DFT results

SnS (space group Pnma), (010) in-plane biaxial strain of -1.6% by HSE06 -> calculated smallest direct gap 1.121 eV; vs lab value: unstrained SnS (alpha-SnS, orthorhombic Pnma): smallest direct gap = 1.3 eV (single crystal, 300 K, spectroscopic ellipsometry)